Compound  Symmetry  Case  Method  Cell volume per atom [Å^3/atom]  observed
HfZrSi2  P21/m  -  WC  17.1  -
Pb4SnSeTe4  No. 44  +1.2% strain applied along the [001] axis  PET-OMat-S (machine-learned potential)  34.1  -
Ir5Sn7  I4mm  -1.5% uniaxial strain along [001]  GGA-PBE  20.4  -
Cu2CoSnS4 (CCoTS)  No. 42  +2% strain applied along the [010] axis  GGA-PBEsol  18.8  unstrained Cu2CoSnS4 (I-42m): volume 19.63 Å³/atom (diffraction)
mixed-valence perovskite CsAuBr3  -  -  PET-OMat-S (machine-learned potential)  37.4  -
wurtzite aluminium phosphide  -  biaxially strained by +2% in the (0001) plane  r²SCAN  21.1  -
Sr2ZrTiO6  No. 87  -2.25% strain applied along the [110] axis  r²SCAN  12.8  -
Ta2WRu  P4/mmm  +1.5% uniaxial strain along [110]  GGA-PBEsol  16.1  -
CsCl-type AlRh  -  -  r²SCAN+rVV10  13.1  -
InAlTe3  No. 194  at p = 4 GPa  PBE+D3(BJ)  28.9  -
Al2B2N3Sb  No. 156  -  GGA-PBEsol  11.1  -
ordered CdSe0.5Te0.5  No. 115  -  bond-order (force field)  30.6  -